PBEsol+D3(BJ) predicts that 36H-SiC has a formation energy per atom of -0.31 eV/atom. Experimentally, SiC (phase not stated) has a formation enthalpy of -65.3 kJ/mol (298 K). DFT (LDA) predicts that intermetallic Au₂Ag₃ [R3̄m, No. 166] has a volume per atom of 16.4 Å³/atom. DFT (r2SCAN) predicts that the yttrium telluride Y₈Te₃ [R3̄m, No. 166] (P = 4 GPa) has a volume per atom of 30.0 Å³/atom. DFT (r2SCAN) predicts that Cu₂ZnSiSe₄ [Pmn2₁, No. 31] (P = 2 GPa) has a median energy of optical transitions of 5.208 eV. DFT (r2SCAN) predicts that the beryllium copper gallium selenide BeCuGaSe₃ [Cc, No. 9] has an average electron effective mass of 0.16 m_0. DFT (r2SCAN) predicts that the tin oxide SnO₂ [I4/m, No. 87] has a volume per atom of 15.2 Å³/atom. In experiments on SnO2 (P42/mnm), the volume is 11.92 Å³/atom (diffraction). DFT-PBEsol gives the rubidium niobium sulfide Rb₃Nb₂S₁₁ [C2/c, No. 15] (lattice fixed to that of K₃Nb₂S₁₁) (remark: doubtful) a hole effective mass (harmonic mean over directions) of 6.964 m_0. MACE-MPA-0 (machine-learned potential) gives Ti₂TaNbRu₂Al₁₀ [I4/mmm, No. 139] a volume per atom of 15.5 Å³/atom. PET-OMat-S (machine-learned potential) gives intermetallic TaPd [P4/nmm, No. 129] (under uniaxial strain of +2% in the [100] direction) a strain energy of 0.531 meV/atom and a uniaxial stress (+ tensile, − compressive) of 0.523 GPa. r2SCAN+D3(BJ) predicts that H8TiN2F6 [P-3m1] has a median energy of optical transitions of 12.11 eV. DFT-PBEsol predicts that the magnesium cadmium mercury sulfide Mg₄CdHgS₆ [P1, No. 1] has a volume per atom of 23.3 Å³/atom. WC+SOC predicts that Zn₃Se₂Te [I4̄m2, No. 119] (under uniaxial strain of +1% in the [100] direction) has a hole effective mass (harmonic mean over directions) of 0.138 m_0. DFT-PBEsol predicts that Y5Cu4Ga [P4/mmm] has a density of states N(E) averaged over approximately EF ± 0.2 eV of 0.609 states/eV per atom. DFT (r2SCAN) predicts that intermetallic Co₄Ni₃Pd [P2/m, No. 10] has a magnetization M of 1.23 Bohr magnetons per atom. hybrid DFT (HSE06) gives Ga₂Al₄N₃P₃ [Cm, No. 8] (ε_biax = +2% in the (100) plane) a distance from aluminum to the furthest atom in its first coordination sphere of 2.032 Å and an εzz (z normal to the (100) plane) of -1.306 %. PBEsol+D3(BJ) predicts that CdHgSSe [P3m1, No. 156] (under biaxial strain of -2.4% in the (0001) plane, other dimensions fixed) has a strain energy of 12.88 meV/atom and a ⟨σ∥⟩ (tension positive) of -3.400 GPa.